Ge2N2O (Imm2, #44) by G0W0 with spin-orbit coupling -> calculated band gap 4.8 eV
O2TeY2 (I4/mmm, #139) by hybrid DFT (HSE06) -> calculated band gap 1.6 eV
SrC2N4H2 (C2/c, #15) by r2SCANh -> calculated band gap 5.3 eV
In4S3 (P42/m, #84) by hybrid DFT (HSE06) -> calculated band gap 0.7 eV
Ag2HgSiTe4 (I-4, #82) by hybrid DFT (HSE06) -> calculated band gap 1.1 eV
GaIn3P4 (Pmn21, #31) by hybrid DFT (HSE06) -> calculated band gap 1.7 eV [expt.: In0.75Ga0.25P (P63mc): band gap 1.6 eV (nanostructure, 10 K, photoluminescence assigned to band-to-band emission)]
FGaO4Se (Pnma, #62) by hybrid DFT (HSE06) -> calculated band gap 4.9 eV
InLaP2S6 (P21, #4) by DFT (r2SCAN) -> calculated band gap 1.9 eV